HSE06@PBE predicts that a nanosheet of gallium monoselenide (GaSe) (+1.5% uniaxial strain along the shortest lattice vector) has a calculated E_gap of 2.64 eV. When SnS (Pnma) is measured, the formation enthalpy is -100 kJ/mol (298 K). r²SCAN+rVV10 gives rock-salt SnS (Fm-3m) a formation energy of -0.48 eV per atom. HSE06 predicts that Li4RuIrO6 (C2) (+2.4% biaxial strain in the (010) plane) has a calculated E_gap of 0.90 eV. PET-MAD-S 1.6 (machine-learned potential) gives Y5Sb3 (P63/mcm) (+1% uniaxial strain along [1-100]) a total energy per atom referenced to zero strain of 0.906 meV atom⁻¹ and a tension-positive uniaxial stress of 1.074 GPa. As measured, unstrained Cu2O (cuprite, Pn-3m) has a highest zone-centre phonon of 605 cm⁻¹ (single crystal, infrared reflectance with Kramers-Kronig transformation). PBEsol predicts that Cu2O (Pn-3m) (+4.5% uniaxial strain along [110]) (remark: without LO-TO splitting) has a highest-frequency Γ mode without LO–TO splitting of 671 cm⁻¹. r2SCAN predicts that WC (P63mc) (on the lattice of WN) (remark: doubtful) has a density of states within about 0.2 eV of the Fermi energy of 0.208 states/eV per atom. When HfO2 (phase not stated) is measured, the smallest direct gap is 5.9 eV. GW (G0W0@PBE) gives rutile hafnium(IV) oxide a calculated minimum vertical band gap of 5.655 eV. EAM (force field) gives W3Mo4 (R3m) (+1.5% [0001] uniaxial strain) a total energy per atom referenced to zero strain of 3.610 meV atom⁻¹ and a tension-positive uniaxial stress of 4.797 GPa. HSE06@PBE gives Na2PtH6 (Fm-3m) a calculated minimum vertical band gap of 5.300 eV. Measurements on unstrained Sn (α, Fd-3m) find a band gap of 0.0 eV (300 K). PBEsol predicts that alpha-elemental tin (Fd-3m) (under biaxial strain of -0.5% in the (001) plane) has a calculated E_gap of 0.00 eV. SCAN gives SbBAs2 (P3m1) a calculated E_gap of 0.00 eV. rev-vdW-DF2 gives orthorhombic germanium(II) sulfide (Pnma) (under biaxial strain of +2.4% in the (100) plane, other dimensions fixed) a ⟨dNN⟩ of 2.456 Å, a shortest center-to-vertex distance in the Ge coordination polyhedron of 2.456 Å and a maximum first-shell bond length around germanium of 2.490 Å. When MgSe (phase not stated) is measured, the density is 4.21 g/cm³. PBEsol gives zincblende magnesium selenide a density of 3.271 g/cc, a ⟨dNN⟩ of 2.573 Å, a lattice constant a of 5.941 Å and a mean distance d_avg of the 4 nearest atoms from the Mg site of 2.573 Å. PBE predicts that PtPdSi (F-43m) (-1.5% [001] uniaxial strain) has a lowest q = 0 optical phonon frequency ν_opt (minus sign if imaginary) of 163.0 cm⁻¹. r2SCAN predicts that Li7Mn4CoO12 (C2) (remark: not the ground state) has a cell volume per atom of 8.4 A^3/atom. PBEsol predicts that Ta3SbO10 (Pmm2) has a formation energy of -2.50 eV per atom. LDA predicts that SnGe3 (P3m1) (-0.5% uniaxial strain along [0001]) has a lattice constant a of 4.102 Å, a length of lattice vector c of 13.64 Å, a density of 5.622 g/cc, a ⟨dNN⟩ of 2.496 Å, a shortest center-to-vertex distance in the Ge coordination polyhedron of 2.434 Å and a maximum first-shell bond length around germanium of 2.614 Å. r2SCAN predicts that InZnBiS4 (I-4) (0.5 GPa) has a lattice constant a of 5.491 Å, a length of lattice vector c of 12.09 Å, a density of 4.716 g/cc, a ⟨dNN⟩ of 2.420 Å and a mean distance d_avg of the 4 nearest atoms from the In site of 2.481 Å. PET-OMat-S (machine-learned potential) gives CuGaW2O8 (P2) a lowest q = 0 optical phonon frequency ν_opt (minus sign if imaginary) of 108.4 cm⁻¹. r2SCAN gives Ta2Nb2AsP3 (Pmm2) (+1.2% [100] uniaxial strain) a maximum first-shell bond length around tantalum of 2.608 Å and an average transverse strain of -0.368 %. PBE predicts that Ge2Sb2S2Te3 (Cm) has a me* of 0.13 mₑ. PBE predicts that AuLi5Cl6 (R3) (+1.2% [0001] uniaxial strain) has an average transverse strain of -0.456 %. PBE+U predicts that Cr2AgO4 (Fd-3m) has a formation energy of -1.77 eV per atom. EAM (force field) gives Fe2PtNi9 (P4/mmm) (+2% uniaxial deformation along [100], cell otherwise fixed) a total energy per atom referenced to zero strain of 3.103 meV atom⁻¹ and a tension-positive uniaxial stress of 4.371 GPa.